First-principles data

monoclinic NaTi6O12 (C2/m, monoclinic), no spin
functional: r2SCAN
V/N: 12.0 Å³ per atom

tetragonal La3Ga2O2Br (I-4m2, tetragonal)
functional: r2SCAN+rVV10
V/N: 22.4 Å³ per atom

triclinic CaYAlHfO6 (P-1, triclinic)
functional: r2SCAN
V/N: 11.4 Å³ per atom

tetragonal Ba5Sr2O5(O2)2 (I4/mmm, tetragonal)
functional: HSEsol
V/N: 17.9 Å³ per atom

rhombohedral Na3Cu3P2 (R-3m, rhombohedral)
functional: r2SCAN
V/N: 18.3 Å³ per atom

rhombohedral LaAg2Cd8Tl (R-3m, rhombohedral)
functional: r2SCAN
V/N: 22.7 Å³ per atom

orthorhombic Tl2CaSe2 (Ibam, orthorhombic)
functional: rev-vdW-DF2
V/N: 32.0 Å³ per atom

tetragonal ScFe4P2 (P4_2/mnm, tetragonal)
functional: r2SCAN
V/N: 13.0 Å³ per atom

Sc4Zr5C6N2HF (R3m)
functional: r2SCAN
V/N: 12.3 Å³ per atom

tetragonal sodium fluoroborate (I-4, tetragonal)
functional: r2SCAN
V/N: 12.2 Å³ per atom
lab value: NaBF4 (Cmcm): volume 12.11 Å³/atom (diffraction)

cubic MgTi6TaN8 (Fm-3m, cubic)
functional: revTPSS
V/N: 9.7 Å³ per atom

tetragonal Sc4Zr2Ti3Al19 (P4/mmm, tetragonal)
functional: BEEF-vdW
V/N: 17.2 Å³ per atom

hexagonal molybdenum sulfide selenide (P-6m2, hexagonal)
functional: r2SCAN
V/N: 20.4 Å³ per atom

Ni4P3 (P4/mmm)
functional: r2SCAN
V/N: 13.8 Å³ per atom

Ag2GeO3 (P212121)
functional: r2SCAN
V/N: 14.3 Å³ per atom

Ta3Cd (P4/nmm)
functional: r2SCAN
V/N: 18.8 Å³ per atom